First-principles data

Q: What does DFT-r2SCAN give for a neutral Ta monovacancy in TiTaSn4 (I4/mcm, No. 140) (24-atom cell, μ_i = μ_i(pure element)) (remark: doubtful)?
A: The defect formation enthalpy ΔH_f is 1.17 eV.

Q: What does DFT-PBEsol give for a Sc2Ni2Si(100) slab (Immm, No. 71) (7.8 Å slab)?
A: The DOS near E_F (about ±0.2 eV) is 0.790 states/eV per atom.

Task: estimate the DFT-PBEsol result for BeCdSnSiP4 (I-4, No. 82).
Answer: atomic volume 20.4 Å³/atom

Q: What does r2SCAN+D3(BJ) give for NbBr2I2 (Immm, No. 71)?
A: The lattice parameter a is 7.620 Å, the b is 8.576 Å and the c-axis lattice parameter is 10.05 Å.

Task: estimate the DFT-HSE06 result for a neutral O interstitial in Sc8C3Se3O (R-3m) (30-atom cell, from the pure elements) (remark: doubtful: it includes the strain energy of another functional's geometry).
Answer: defect formation enthalpy ΔH_f -5.42 eV

Task: estimate the HISS result for a Mg6PtAg2(10-10) slab (P-3m1, No. 164) (16.2 Å slab).
Answer: calculated bandgap 0.00 eV

Q: What does rev-vdW-DF2 give for neutral interstitial Ir in Ir2Cu3Al5 (C2/m, No. 12) (cell size N_atoms = 30)?
A: The DOS near E_F (about ±0.4 eV) is 0.327 states/eV per atom.

Q: What does DFT-r2SCAN give for a body-centered cubic gold(311) slab (9.3 Å slab) (remark: doubtful)?
A: The DOS near E_F (about ±0.2 eV) is 0.265 states/eV per atom.

Q: What does DFT-r2SCAN give for an InAl4P4As(11-20) slab (R3m, No. 160) (5.9 Å slab)?
A: The calculated smallest valence-to-conduction band gap at the same k-point is 0.792 eV.

Task: estimate the DFT-PBEsol result for La3Ir (Pnma, No. 62).
Answer: calculated bandgap 0.00 eV

When Al (Fm-3m) is measured, the mean surface energy is 1.14 J/m² (in ultra high vacuum or helium).
Task: estimate the BLYP result for a hexagonal close-packed aluminum(10-11) slab (10.9 Å slab) (remark: doubtful: it includes the strain energy of another functional's geometry).
Answer: surface energy per unit area 0.36 J/m^2

Q: What does DSH give for a N dopant on a P site in Mg2Sn2PAs3 (C2, No. 5) (1 in every 4 substituted)?
A: The calculated width of the largest electronic gap close to E_F is 1.255 eV and the calculated energy separation between the highest filled and lowest empty states is 1.255 eV.

Experiment gives undoped TaNO (C2/m) a band gap of 2.03 eV (powder, optical).
Task: estimate the DFT-HSE06 result for Pb substituting for Ta (next to 4 N and 2 O) in TaNO (C2/m) (1 in 16).
Answer: calculated width of the largest electronic gap close to E_F 1.628 eV, calculated energy separation between the highest filled and lowest empty states 1.628 eV, total spin moment per cell 1 μ_B and maximum local spin moment 0.646 μ_B

Q: What does DFT-r2SCAN give for a neutral O interstitial in CaMg14Zr (P4/mmm) (32-atom cell)?
A: The DOS near E_F (about ±0.4 eV) is 0.520 states/eV per atom.

Task: estimate the DFT-PBEsol result for Fe5Ge (P-3m1, No. 164).
Answer: DOS near E_F (about ±0.2 eV) 0.813 states/eV per atom, spin polarization ratio near the Fermi energy -21.56 %, G_Hill 77.29 GPa, Young's modulus (Voigt–Reuss–Hill average) 205.8 GPa, single-crystal elastic constant C11 364.9 GPa and single-crystal elastic constant C12 143.7 GPa

Q: What does DD-RSH-CAM give for an Ir dopant on a Ge site in GeS2 (germanium disulfide) (I-42d, No. 122) (with 10% iridium)?
A: The total spin moment per cell is 1 μ_B and the maximum local spin moment is 0.542 μ_B.

Q: What does DFT-r2SCAN give for Au2Ag3Cu2 (Cmmm, No. 65)?
A: The DOS near E_F (about ±0.2 eV) is 0.268 states/eV per atom.

Q: What does DFT (LDA) give for a neutral Sc vacancy in ScNiAl (P31m) (27-atom cell)?
A: The DOS near E_F (about ±0.4 eV) is 0.703 states/eV per atom.

Q: What does DFT-PBEsol give for CrNi5 (P4/mmm)?
A: The atomic volume is 10.5 Å³/atom.

Task: estimate the DFT-r2SCAN result for a neutral Ag-on-Ca antisite in CaMg2LaAg4 (R-3m) (32-atom cell).
Answer: mean outward relaxation of the nearest neighbours around the defect -0.254 Å and maximum atomic displacement in the host lattice 0.726 Å

Q: What does DFT-PBEsol give for a Ga dopant on an Al site in Hf2Ir2CoNiAl2 (P-4m2, No. 115) (with 25% gallium)?
A: The lattice parameter a is 4.362 Å, the c-axis lattice parameter is 6.143 Å, the average distance from the dopant site to its 8 nearest neighbors is 2.691 Å and the ΔV/V (per-atom volumes) is -0.035 %.

Q: What does r2SCAN+rVV10 give for ScInSi2O7 (C2, No. 5)?
A: The calculated bandgap is 4.28 eV.

Q: What does DFT-PBEsol give for Ta2NbRu3GeSi2 (Amm2, No. 38)?
A: The atomic volume is 14.7 Å³/atom.

Q: What does MACE-MPA-0 (machine-learned potential) give for TiMo11 (Cmmm, No. 65)?
A: The E_form is -0.07 eV/atom.

Q: What does HSEsol give for a Ba2TbSbO6(110) slab (Fm-3m, No. 225) (8.9 Å slab)?
A: The calculated bandgap is 2.09 eV.

Task: estimate the rVV10 result for a Bi dopant on a Mn site in K2MnH6 (Fm-3m, No. 225) (1 in every 4 substituted) (remark: doubtful: the run may have ended in a false, metastable or unconverged electronic or spin state).
Answer: total spin moment per cell 9.971 μ_B

Task: estimate the MACE-MPA-0 (machine-learned potential) result for Ge4Sb2Te5Se (Pm, No. 6) (remark: doubtful: it includes the strain energy of another functional's geometry).
Answer: E_form -0.04 eV/atom

Q: What does HISS+SOC give for a Cs2CdGeTe4(100) slab (I-42m, No. 121) (4.5 Å slab)?
A: The E_vac − E_CBM is 3.22 eV.

Task: estimate the DFT-r2SCAN result for an Ir2PdGa3(101) slab (P4/mmm, No. 123) (14.0 Å slab).
Answer: average nearest-neighbor distance 2.559 Å, film thickness (nucleus to nucleus) 12.78 Å and minimum atomic pair distance r_min 2.461 Å

Task: estimate the DFT-PBEsol result for an Au dopant on a Zn site (site 2 of 2) in Zn3WN4 (Pmn21, No. 31) (1 in every 12 substituted).
Answer: total spin moment per cell 0.998 μ_B and maximum local spin moment 0.221 μ_B

Q: What does DFT (LDA) give for an Ag2CuIn4(001) slab (C2/m, No. 12) (5.4 Å slab)?
A: The work function φ is 4.46 eV.

Q: What does rVV10 give for Y substituting for Sb (site 1 of 2) in GeSb2Te4 (R3m) (1 in 8)?
A: The calculated width of the largest electronic gap close to E_F is 0.288 eV and the calculated energy separation between the highest filled and lowest empty states is 0.288 eV.